Computed values

- triclinic Pb2B2O5 (No. 1): r²SCAN+rVV10 min. optical phonon freq. (Γ point) 43 cm^-1, frequency of the highest optical mode at the Γ point (LO–TO splitting included) 1389 cm^-1
- HfMoN2 (Pnma), (101) surface: DFT (r2SCAN) work function φ 3.70 eV
- orthorhombic Sr2Ge (Pnma): DFT (r2SCAN) E_form -0.65 eV atom⁻¹
- monoclinic ordered Ga0.75Al0.25N (No. 6): phonons at Γ and the response to a field (r²SCAN) low-frequency dielectric constant used as input to AMSET 9.4, effective polar optical phonon energy ħω_po 95 meV
- delafossite CuAlO2 (R-3m): hybrid DFT (HSE06) phonon thermal conductivity along a at 300 K from the BTE with HSE06 force constants 53.64 W/mK, phononic thermal conductivity κph parallel to the crystallographic b axis at 300 K from the BTE at the HSE06 level 53.64 W/mK, phonon thermal conductivity along c at 300 K from Boltzmann transport calculations with the HSE06 hybrid functional 77.10 W/mK, HSE06 BTE mean free path Λ50 at 50% thermal conductivity accumulation at 300 K 94.4 nm, directionally averaged lattice thermal conductivity κL of the isotopically pure crystal at 300 K from the HSE06 phonon BTE 62.53 W/mK, proportion of heat-carrying phonon scattering due to 4-phonon interactions at 300 K (Peierls-Boltzmann equation, HSE06 hybrid functional) 9.0 %; vs observed: thermal conductivity 3.5 W/(m K) (delafossite, 298 K)
- tetragonal Mn3Cu3O8 (No. 96): r²SCAN+U crystallographic density Dx 5.61 g/cc, energy above the convex hull of competing phases 9 meV/atom
- BiSc3Te2 (Immm): Ziman's formula (on r²SCAN's electron-phonon coupling, with PBEsol's spin-orbit correction) r2SCAN phonon-limited temperature coefficient of resistivity α at 300 K with any correction for spin-orbit coupling 0.352 % per K
- tetragonal ordered CuIn0.5Ga0.5Te2 (No. 82): strained cells' levels (r²SCAN, without spin-orbit coupling) electron deformation potential 6.5 eV
- rhombohedral AlCo3Mg2S8 (No. 166): hybrid DFT (HSE06) theoretical E_gap 2.00 eV
- monoclinic Ni5Li (No. 12): DFT (r2SCAN) shear modulus 82 GPa, tensile modulus 212 GPa
- L12 Sn3La: r²SCAN+rVV10 shear modulus 30 GPa, tensile modulus 78 GPa; vs observed: Young's modulus 64 GPa (nanoindentation)
- orthorhombic ordered Sr0.5Ca0.5Zn (No. 26): r²SCAN+rVV10 net spin moment 0.00 μB/atom
- zincblende BP: DFT (r2SCAN) lattice thermal conductivity along the most conductive direction at 300 K (BTE, r2SCAN) 470.26 W/mK, r2SCAN isotope effect P = (κ_pure − κ_nat)/κ_nat on the lattice thermal conductivity at 300 K 11.4 %
- Pb3Tb14Se24 (C2): r²SCAN+rVV10 V/N 24.5 Å³ per atom
- (10-14)-oriented rhombohedral Co9ZrSc2 surface (No. 166): DFT (r2SCAN) work function φ 3.50 eV
- NdBi3O4Cl4 (Pmm2): DFT (r2SCAN) crystallographic density Dx 7.12 g/cc, energy above the convex hull of competing phases -8 meV/atom
- tetragonal ordered Mg0.25Cd0.5Zn0.25Se (No. 121), temperature: 600, bands: hse06, carriers: electrons, doping: 19: derived from AMSET without the carriers' screening of phonons (r²SCAN's bands fitted to HSE06's, with spin-orbit coupling), and from the phonons' Boltzmann equation (r²SCAN+rVV10) maximum n-type thermoelectric figure of merit at 600 K (κL scaled from 300 K) 0.082
- monoclinic BiTb5Te5 (No. 12): DFT (r2SCAN) plasma energy ħω_p (r2SCAN) 3.38 eV, r2SCAN square-wire resistivity ρ (w = 8 nm, T = 300 K) 47.8 micro-ohm cm, ρph(77 K) from Ziman's formula with r2SCAN 7.22 micro-ohm cm, electron transport lifetime τtr at 300 K (Drude model, r2SCAN) 12.2 fs, temperature coefficient of resistivity (TCR) due to electron-phonon scattering at 300 K, calculated with r2SCAN 0.345 % per K, ρ_max/ρ_min over crystal directions in r2SCAN 1.40
- orthorhombic ZnBa2Se3 (No. 62): r²SCAN+rVV10 compression modulus 42 GPa
- tetradymite (Bi2Te2S) (R-3m), temperature: 600, bands: hse06, carriers: holes, doping: 19: strained cells' stresses (r²SCAN+rVV10) longitudinal modulus M passed to AMSET 55 GPa
- rhombohedral CuLuO2 (No. 166): r²SCAN+U E_form -2.66 eV atom⁻¹
- Rb4CdBr6 (R-3c): DFT (r2SCAN) E_form -1.76 eV atom⁻¹; vs observed: formation enthalpy -1920 kJ/mol, or -1.81 eV per atom (by solution calorimetry)
- KNbSe2 (P63/mmc): r²SCAN+rVV10 crystallographic density Dx 5.33 g/cc, energy above the convex hull of competing phases 7 meV/atom, cohesion energy 4.47 eV atom⁻¹
- Sc6TeSe5 (C2/m): Meep, on r²SCAN 365 nm extinction ratio as a wire-grid polarizer 9.1 dB, optical transmission through the wire-grid polarizer (WGP) at 365 nm 77 %
- dolomite CaMgC2O6: hybrid DFT (HSE06) V/N 10.7 Å³ per atom; vs observed: volume 10.67 Å³/atom (297 K, diffraction)
- TlSe-type In0.5Ga0.5Te (No. 140): r²SCAN+rVV10 net spin moment 0.00 μB/atom
- tetragonal Ni4Co4Fe (No. 139): r²SCAN, with independent particles Im(ñ) of the film at 193 nm 1.60, refractive index n of the film at 193 nm 1.32, absorber thickness for OD = 3 at λ = 193 nm 69 nm
- orthorhombic Si2Se (No. 40), temperature: 300, grain: 20: DFT (r2SCAN) κph ∥ c (300 K, BTE, r2SCAN) 14.33 W/mK
- monoclinic SnMgNa2Te4 (No. 5): r²SCAN+rVV10 shear modulus 11 GPa, tensile modulus 26 GPa
- Bi3MgO6 (R-3): r²SCAN+rVV10, for the best-conducting or the mean polarisation (remark: above a zero of ε1 at 0.70 eV that is too damped to count) energy ħω_pl of the lowest plasma resonance (highest-conductivity or mean polarisation) 10.05 eV
- orthorhombic AlSiCN (No. 31): r²SCAN+rVV10 E_form -0.95 eV atom⁻¹
- tetragonal RuTiSr3O7 (No. 107): Meep, on r²SCAN+U 248 nm extinction ratio as a wire-grid polarizer 18.6 dB, optical transmission through the wire-grid polarizer (WGP) at 248 nm 52 %